crystal & space group & case & theory & remark & result & experiment \\
\hline
trigonal Ga$_{2}$TeSe & P3m1 & neutral gallium vacancy (site 5 of 8), vs. pure elements, 48 atoms/cell & rev-vdW-DF2 & doubtful: it includes the strain energy of another functional's geometry & formation energy E$_{f}$ 2.01 eV & - \\
(10-10)-oriented hexagonal AcN surface & P6$_{3}$mc & t$_{film}$ = 14.7 Å & DFT-PBEsol & - & D(E) averaged from about 0.2 eV below to about 0.2 eV above E$_{F}$ 0.100 states/eV per atom & - \\
cubic Laves phase Ir$_{2}$Y & - & neutral iridium vacancy, 24-atom cell, Ir-rich growth conditions & WC & doubtful: it includes the strain energy of another functional's geometry & formation energy E$_{f}$ 2.48 eV & - \\
monoclinic Al$_{2}$In$_{2}$N$_{3}$P & Cm & carbon replacing nitrogen (next to 2 Al), 1/12 substitution & DFT-PBE & doubtful: it includes the strain energy of another functional's geometry & energy of substitution 2.54 eV & - \\
half-Heusler BiPtDy & - & - & DFT-PBEsol & - & cell parameter a 6.664 angstrom; ρ$_{calc}$ 12.71 g/cm³; nearest-neighbor distance averaged over all atoms 2.886 angstrom; separation of the closest pair of atoms 2.886 angstrom & a = 6.644 Å (single crystal) \\
In2SeS & P3m1 & sheet, 2 layers & optB88-vdW & - & valence band maximum below the vacuum level 5.81 eV & - \\
Si3N4 & - & (0001) film, about 7 Å thick & PBE+D3(BJ) & - & valence band maximum below the vacuum level 5.76 eV & - \\
cubic AlF$_{3}$ & - & neutral fluorine vacancy, 32 atoms per supercell & DFT-PBEsol & - & theoretical largest energy gap near the Fermi level 4.879 eV; theoretical HOMO-LUMO energy gap ΔE$_{HL}$ 1.216 eV & undoped AlF3 (R-3c): band gap 11.0 eV (approximate value) \\
Al2NP & R3m & (11-20) surface, 10.3 Å film & PBE+D3 & doubtful: it includes the strain energy of another functional's geometry & E$_{surf}$ 0.55 J m⁻² & - \\
(1 1 0)-oriented tetragonal ZnCdTe$_{2}$ surface & I-42d & t$_{film}$ = 8.9 Å & hybrid DFT (HSE06) & - & valence band maximum below the vacuum level 5.72 eV & - \\
InGaN2 & Cm & (010) surface, 8.5 Å film & DFT (r2SCAN) & doubtful: it includes the strain energy of another functional's geometry & E$_{surf}$ 1.55 J m⁻² & - \\
monoclinic NiCoGeSi & P2$_{1}$ & - & DFT-PBEsol & - & mean atomic volume 11.5 Å^3/atom & - \\
(1 0 0)-oriented tetragonal Ni$_{2}$YSi$_{2}$ surface & I4/mmm & t$_{film}$ = 5.9 Å & DFT-PBEsol & doubtful & D(E) averaged from about 0.2 eV below to about 0.2 eV above E$_{F}$ 0.634 states/eV per atom & - \\
GeTiO4 & Cmmm & (100) surface, 16.2 Å film & DFT-PBEsol & doubtful: it includes the strain energy of another functional's geometry & E$_{surf}$ 0.69 J m⁻² & - \\
trigonal In$_{3}$Ni$_{2}$ & P-3m1 & tin replacing indium (6-fold site), 1/18 substitution & DFT (r2SCAN) & doubtful: it includes the strain energy of another functional's geometry & energy of substitution 0.09 eV & - \\
trigonal CuAl$_{2}$ & P-3m1 & neutral interstitial hydrogen atom, +2% equibiaxial strain in (0001) ∥ cubic {111}, supercell size: 27 atoms, μ at the Al-rich limit & DFT-PBE & doubtful: it includes the strain energy of another functional's geometry & formation energy E$_{f}$ 0.63 eV & - \\
rhombohedral BiLiO$_{3}$ & R-3 & - & DFT (r2SCAN) & - & electron band mass 0.39 m0 & - \\
tetragonal ZrHfGe$_{2}$O$_{8}$ & I-4 & neutral oxygen vacancy (site 1 of 2), vs. pure elements, 24 atoms/cell & SevenNet-0+D3(BJ) (machine-learned potential) & - & formation energy E$_{f}$ 4.18 eV & - \\
Al5Cu2Ni3 & C2/m & - & DFT (r2SCAN) & doubtful: it includes the strain energy of another functional's geometry & E$_{mix}$ (ref. AlCu and AlNi, both C2/m) -19.72 meV/atom & - \\
tetragonal InNi$_{2}$La$_{2}$ & P4/mbm & - & DFT (r2SCAN) & - & cell parameter a 7.627 angstrom; unit cell dimension c 3.868 angstrom; ρ$_{calc}$ 7.527 g/cm³; nearest-neighbor distance averaged over all atoms 2.799 angstrom; separation of the closest pair of atoms 2.534 angstrom & a = 7.645, c = 3.891 Å (tetragonal Mo2FeB2 type, single crystal, powder XRD) \\
rhombohedral AlGa$_{2}$InSe$_{6}$ & R3 & neutral gallium vacancy (site 2 of 2), vs. pure elements, 30 atoms/cell & PBE+D3 & doubtful: it includes the strain energy of another functional's geometry & formation energy E$_{f}$ 3.37 eV & - \\
(11-20)-oriented trigonal Be$_{2}$MgAs$_{2}$ surface & P-3m1 & t$_{film}$ = 3.8 Å & DFT-PBEsol & - & EA 3.57 eV & - \\
monoclinic SnGe$_{7}$Se$_{5}$Te$_{2}$S & Pm & - & DFT (LDA) & doubtful: it includes the strain energy of another functional's geometry & ΔH$_{f}$ -0.18 eV atom⁻¹ & - \\
hexagonal diamond Sn & P63/mmc & - & PET-OMat-S (machine-learned potential) & - & mean atomic volume 36.8 Å^3/atom & Sn (I41/amd): volume 27.06 Å³/atom (298 K, diffraction) \\
trigonal Ga$_{3}$PAsSb & P3m1 & - & DFT-PBEsol & - & D(E) averaged from about 0.2 eV below to about 0.2 eV above E$_{F}$ 0.031 states/eV per atom; isotropic shear modulus μ (Hill approximation) 38.77 GPa; isotropic Young's modulus in the Voigt–Reuss–Hill (VRH) scheme 97.07 GPa; single-crystal elastic constant C11 121.0 GPa; single-crystal elastic constant C12 39.93 GPa; single-crystal elastic constant C13 32.09 GPa & - \\
CsKBr2 & P-3m1 & (11-20) surface, 9.4 Å film & DFT-PBEsol & - & E$_{surf}$ 0.18 J m⁻² & - \\
hexagonal MoWS$_{4}$ & P-6m2 & at a (0001) biaxial strain of +2.25% & hybrid DFT (HSE06) & - & theoretical largest energy gap near the Fermi level 1.044 eV; theoretical HOMO-LUMO energy gap ΔE$_{HL}$ 1.044 eV & unstrained MoWS4 (alloy, P63/mmc): band gap 1.4 eV (photoluminescence at ambient conditions) \\
beta-NaS & P63/mmc & (11-20) surface, 11.3 Å film & HSE06@PBE & - & valence band maximum below the vacuum level 4.84 eV & - \\
Ba4Nb2O9 & P63/m & Hf substituting for Nb, 1 in 4 & DFT-PBEsol & - & total spin magnetic moment of the cell 1 μB; largest local spin magnetic moment μ$_{spin}$ 0.120 μB & - \\
rhombohedral Zr$_{4}$CN$_{3}$ & R-3m & - & DFT-PBE & - & D(E) averaged from about 0.4 eV below to about 0.4 eV above E$_{F}$ 0.301 states/eV per atom & - \\
(1 1 0)-oriented rock-salt CaO surface & Fm-3m & t$_{film}$ = 13.3 Å & PBE+D4 & doubtful: it includes the strain energy of another functional's geometry & E$_{surf}$ 1.69 J m⁻² & CaO (Fm-3m): mean surface energy 1.31 J/m² (298 K, surface enthalpy) \\
Mo3S4Te2 & - & neutral Mo vacancy (next to 3 S and 3 Te) in a sheet, 27-atom cell & DFT-PBEsol & - & theoretical largest energy gap near the Fermi level 0.486 eV; theoretical HOMO-LUMO energy gap ΔE$_{HL}$ 0.000 eV & - \\